Computed values

Q: What does AM05 give for SnSc₂Se (R-3m, No. 166)?
A: The calculated band-gap energy is 0.00 eV.

Task: estimate the DFT-PBEsol result for La₂Y₂PSbBi₂ (P2/m, No. 10).
Answer: calculated band-gap energy 0.00 eV

Task: estimate the vdW-DF2 result for Cs2K2Cd4As3P (Cm).
Answer: calculated band-gap energy 0.00 eV

Task: estimate the DFT-HSE06 result for calcium hexafluoroplumbate (CaPbF₆) (R-3, No. 148).
Answer: calculated band-gap energy 5.93 eV

Q: What does DFT-HSE06 give for Al₇PSb₆ (I-4m2, No. 119)?
A: The calculated band-gap energy is 1.46 eV.

Q: What does DFT-HSE06 give for MgZnO2 (Cmmm) (-0.5% biaxial strain in the (001) plane)?
A: The calculated band-gap energy is 3.76 eV.
Experiment gives Mg0.5Zn0.5O (alloy) a band gap of 4.5 eV (film, metastable solid solution).

Task: estimate the PBEsol0 result for CuPt-ordered InAlP2 (R3m) (+1% uniaxial strain along [0001]).
Answer: calculated band-gap energy 2.60 eV
Measurements on Al0.5In0.5P (alloy, F-43m) find a smallest direct gap of 2.69 eV (film, 5 K).

Q: What does DFT-PBEsol give for V6IrCo (Pm-3)?
A: The calculated band-gap energy is 0.00 eV.

Task: estimate the DFT-HSE06 result for SbGaPAs (R3m, No. 160) (remark: doubtful).
Answer: calculated band-gap energy 0.31 eV

Task: estimate the WC result for BiBa₂KO₅ (Immm, No. 71) (biaxially strained by -2% in the (010) plane).
Answer: calculated band-gap energy 1.69 eV

Task: estimate the DFT-PBEsol result for RuNiCaGe₂ (I-4m2, No. 119).
Answer: calculated band-gap energy 0.00 eV

Task: estimate the HSE12s result for Sn₂FeMn (Fm-3m, No. 225).
Answer: calculated band-gap energy 0.00 eV